Calculated properties

DFT (r2SCAN) predicts that FeCo4Ni (space group P3m1, no. 156) has a net magnetization of 1.8 μ_B/atom.

DFT-PBEsol gives PtNi2 (space group Cmcm, no. 63) a near-Fermi-level density of states (DOS, window half-width ≈ 0.2 eV) of 1.488 states/eV per atom, a spin polarisation near the Fermi level of -63.96 % and a max. atomic spin moment m_s of 0.739 μ_B.

r2SCAN-L predicts that Mg5PdAl (space group P4/mmm, no. 123) (at the lattice parameters of Mg5PdIn) has a near-Fermi-level density of states (DOS, window half-width ≈ 0.2 eV) of 0.340 states/eV per atom.

GFN1-xTB (tight binding) gives W (space group Pm-3n) (+1.2% biaxial strain in the (110) plane) (remark: without LO-TO splitting) an ω_max(Γ) of 374 1/cm.

DFT (LDA) gives ZrAuAl (space group F-43m, no. 216) a Voigt-Reuss-Hill Poisson ratio ν_VRH of 0.306, an isotropic aggregate V_P of 4.982 km/s, a polycrystalline transverse sound velocity of 2.633 km/s and a Debye temperature from elastic constants of 323.2 K.

PBEsol+D3(BJ) predicts that MgGaP (space group P4/nmm) has a ΔH_f of -0.3 eV atom⁻¹.

MACE-MPA-0 (machine-learned potential) predicts that rock salt BiSe has a V/N of 29 Å³/atom. In the lab, it shows a volume of 26.87 Å³/atom (diffraction).

r2SCAN+D3(BJ) predicts that PoTe3Cl4 (space group Cm, no. 8) has a mean nearest-neighbor distance d_NN(Po) of 2.480 Å and a mean nearest-neighbor distance d_NN(Te) of 2.729 Å.